DFT results

FeCo$_4$Ni$_4$ (110) (I4/mmm, #139) | r2SCAN | E$_{surf}$: 2.5 J/m2
ordered Cd$_{0.5}$Zn$_{0.5}$GeAs$_2$ (I$\bar{4}$, #82) | HSE06 | magnetization M: 0.0 Bohr magnetons per atom
LaNiAl$_6$ (P4/mmm, #123) | r2SCAN | calculated bandgap: 0.0 eV
LiSr2GaAs2F2 (P-4m2) | a photovoltaic cell's simulation (drift-diffusion, with HSE06's gap and AMSET on r2SCAN's bands) | η$_{cell}$ under lamp irradiation: 22.14 % | FF under lamp light: 74 % | short-circuit current per unit incident power under lamp illumination: 466 mA/W | V$_{oc}$ under lamp light: 0.64 V
AlCrF$_6$ (Fm$\bar{3}$m, #225) | r2SCAN (remark: the magnetic order is undecided) | maximum local magnetic moment: 2.39 μ_B | μ$_{0M}$: 0.35 T
Gd$_3$AlO$_6$ (Cmc2$_1$, #36) | r2SCAN | ρ$_{calc}$: 7.25 g/cm³ | energy above the convex hull of competing phases: 12 meV/atom | energy of cohesion: 6.90 eV atom⁻¹
orthorhombic perovskite monostrontium ruthenate | r2SCAN | magnetization M: 0.4 Bohr magnetons per atom [measured: saturation moment per atom 0.32 μB]
Bi3InSe6 (Pm) | r2SCAN+rVV10 | bulk modulus B: 34 GPa
Li$_3$RhH$_4$ (Cmcm, #63) | the RPA on a reaction (on r2SCAN's orbitals) | mean ΔE$_{RPA}$ for complete H$_2$ loss: 1.52 eV per molecule
Ga$_2$GeTe (I$\bar{4}$2d, #122) | QSGW with the vertex | vertex-corrected QSGW band gap: 1.28 eV | minimum direct band gap from QSGW with vertex corrections: 1.28 eV
Ba$_3$ZrNb$_2$O$_9$ (P6$_3$/mmc, #194) | HSE06 | calculated bandgap: 1.4 eV
CdCrO(PO4) (C2/c) | r2SCAN+U | maximum local magnetic moment: 2.31 μ_B | μ$_{0M}$: 0.00 T | energetic preference for ferromagnetism over the lowest-lying alternative ordering: -29 meV per magnetic atom
TiNiSi-type MnNiGe | r2SCAN | shear modulus: 52 GPa | Young's modulus: 136 GPa
LaCuO3 (R-3c), (10-14) surface | r2SCAN+U | E$_{surf}$: 1.2 J/m2
tetragonal Cu$_3$AsS$_4$ | r2SCAN | calculated bandgap: 0.0 eV [measured: band gap 1.2 eV]
Ti4MoCo (Cmmm), (010) surface | r2SCAN | E$_{surf}$: 1.7 J/m2